DFT results

HISS gives YbCo₂ [#141] a calculated energy band gap of 0.00 eV.

HSE06 predicts that RbKCaSnO4 [P2/m] (-3% biaxial strain in the (001) plane) has a calculated energy band gap of 4.03 eV.

DD-r²SCANH gives ZnAsS₃ [#12] ((001) biaxial strain, ε = +1.5%) a calculated energy band gap of 2.86 eV.

r2SCAN predicts that NaAuSnSe₂ [#13] has a calculated energy band gap of 0.73 eV.

HSE06 predicts that ScRh₂Si₂ [#139] has a calculated energy band gap of 0.00 eV.

GW (G0W0 from PBEsol) predicts that orthorhombic LaYO3 [Pnma] (-2.4% biaxial strain in the (001) plane) has a calculated energy band gap of 7.34 eV.

When In3AlP4 (alloy, P63mc) is measured, the band gap is 2.05 eV (nanostructure, 300 K, cathodoluminescence). M06-SX predicts that In₃AlP₄ [#25] has a calculated energy band gap of 1.99 eV.

HISS+SOC predicts that Li2MgI4 [Cmmm] has a calculated energy band gap of 4.41 eV.

GW (G0W0 from r²SCAN) gives CdZnPbO₄ [#74] a calculated energy band gap of 0.61 eV.

As measured, AuSn (B8_1, P63/mmc) has a band gap of 0 eV (a metal, no gap). HISS gives AuSn [#63] a calculated energy band gap of 0.00 eV.

HSE06 predicts that Mg₆Ga₃SiGe₂ [#5] has a calculated energy band gap of 0.00 eV.

r²SCAN0 predicts that SrV₂O₆ [#12] ((010) biaxial strain, ε = +2.4%) has a calculated energy band gap of 5.24 eV.

HSE06 predicts that In₄BP₂As₃ [#160] has a calculated energy band gap of 0.00 eV.

HSE06 predicts that thortveitite-type Sc₂Ge₂O₇ ((100) biaxial strain, ε = -3%) has a calculated energy band gap of 6.28 eV.

DD-r²SCANH predicts that Mg₂CdZn₂O₅ [#44] has a calculated energy band gap of 3.66 eV.

rev-vdW-DF2 predicts that Ca₂MgO₃ [#71] has a calculated energy band gap of 4.15 eV.

HSE06 predicts that Ra2SrS3 [Immm] has a calculated energy band gap of 3.22 eV.

DD-RSH-CAM predicts that LuNbO4 [C2/m] (on the lattice of GaNbO4) has a calculated energy band gap of 6.59 eV.

Measurements on Al0.25Ga0.75N (alloy) find an optical gap of 4.2 eV (film, nanostructure, 10 K, approximate absorption edge, waveguide layer in GaN quantum dot heterostructure, photoluminescence excitation). vdW-DF3-opt2 gives Ga3AlN4 [P3m1] a calculated energy band gap of 2.19 eV.

mTASK predicts that Mg₅ZnO₆ [#123] has a calculated energy band gap of 4.58 eV.

HSE06+D3(BJ) predicts that NbSeS [#6] has a calculated energy band gap of 0.00 eV.

When unstrained Cu2ZnSiTe4 (tetragonal, I-42m) is measured, the band gap is 1.47 eV. HSE06 gives stannite-type Cu₂ZnSiTe₄ (uniaxial [110] strain of +1.5%) a calculated energy band gap of 0.99 eV.

Measurements on MgO (Fm-3m) find a band gap of 7.7 eV (direct, optical). PBEsol+D3(BJ) gives MgO [#160] a calculated energy band gap of 3.38 eV.

PBEsol predicts that BaBi₂ZrO₆ [#148] has a calculated energy band gap of 2.62 eV.